crystal; symmetry; system; method; remark; volume [Å^3/atom]; measured
B3AlNSb3; R3m; -; HSEsol; -; 16.6; -
Bi2GeS; I-42d; -; SG4; doubtful: it relaxed to a cell whose proportions differ from the given one's by over 8%; 32.0; -
B4P2AsSb; P-4m2; -; TM; -; 13.4; -
TaWAl; Fmm2; -; MACE-MPA-0 (machine-learned potential); -; 16.2; -
TaNi2Al; Fm-3m; -; BLYP; -; 13.9; -
CuAuAl2S4; I-4; -; DFT (r2SCAN); -; 19.6; -
Ruddlesden-Popper Ba2SnO4; -; +2% uniaxial strain along [110]; rigid-ion Morse (force field); -; 16.5; unstrained Ba2SnO4 (I4/mmm): volume = 16.17 Å³/atom (diffraction)
In4N2PAs; I-4; -; r²SCANh; -; 20.3; -
CaMg3; Fm-3m; -; PET-OMAD-S (machine-learned potential); -; 25.3; -
Pb4S3Te; C2/m; -; r²SCAN+rVV10+SOC; -; 27.8; -
CaHfO3; R3c; -; DFT (r2SCAN); -; 13.0; -
GeTeI; P-1; -; r²SCAN+D3(BJ); -; 36.8; -
LaTi2CoPd; I4mm; -; vdW-DF-cx; -; 18.7; -
Ba3Sr; Cmmm; -; PET-OMat-S (machine-learned potential); -; 61.5; -
ZrTiVS6; Cm; -; HSE06+D3(BJ); -; 18.8; -
InAl2N3; P3m1; -; PET-OMat-S (machine-learned potential); -; 12.3; -
Mo2Rh; I4/mmm; -; vdW-DF2; -; 16.3; -
Heusler FeCo2Sn; Fm-3m; -; PET-OMat-S (machine-learned potential); -; 13.4; -
BaSrIn4O8; P-31m; -; DFT (PBEsol); -; 17.4; -
Cd3SSe2; Cc; -; M06-SX; -; 27.5; -
Mg2PbGeBi4; I-4; -; BLYP; -; 41.0; -
InVO2; R-3m; -; HSE03; -; 13.0; -
Na2Pd3O4; Immm; -; MACE-MPA-0 (machine-learned potential); -; 12.6; -
BaO4; C2/c; -; DFT (LDA); -; 12.9; -